First-principles data

Task: estimate the B3PW91 result for chalcostibite copper antimony disulphide.
Answer: calculated widest band gap in the vicinity of the Fermi level 1.977 eV and calculated E_gap (HOMO-LUMO) 1.977 eV
When it is measured, the optical gap is 1.4 eV (taken as an indirect edge, at an unstated temperature, by diffuse reflectance, on a powder).